Calculated properties

PBE predicts that ordered In₀.₅Al₀.₅As₀.₅Sb₀.₅ (R3m) has a volume of 29.5 Å³ per atom.

MACE-MPA-0 (machine-learned potential) predicts that ordered Cs₀.₅KRb₀.₅NO₈Br (C222) has a volume of 18.7 Å³ per atom.

MEAM (force field) gives Pt2Mo-type VNi₂ (remark: doubtful: it relaxed to a cell whose proportions differ from the given one's by over 8%) a volume of 12.1 Å³ per atom. As measured, it has a volume of 11.57 Å³/atom (diffraction).

PBEsol predicts that ZrSiSe (P4/nmm) has a volume of 18.0 Å³ per atom. Measurements on it find a volume of 18.30 Å³/atom (diffraction).

PBEsol gives ScGaO3 (R3c) a volume of 10.6 Å³ per atom.

PET-OMat-S (machine-learned potential) predicts that ordered Si₀.₅Sn₀.₂₅Ge₀.₂₅ (P31m) has a volume of 24.7 Å³ per atom.

PET-OMAD-S (machine-learned potential) gives Pt2InAs (Pmn21) a volume of 17.7 Å³ per atom.

PET-MAD-S 1.6 (machine-learned potential) gives TiVGe2Si2 (F222) a volume of 14.1 Å³ per atom.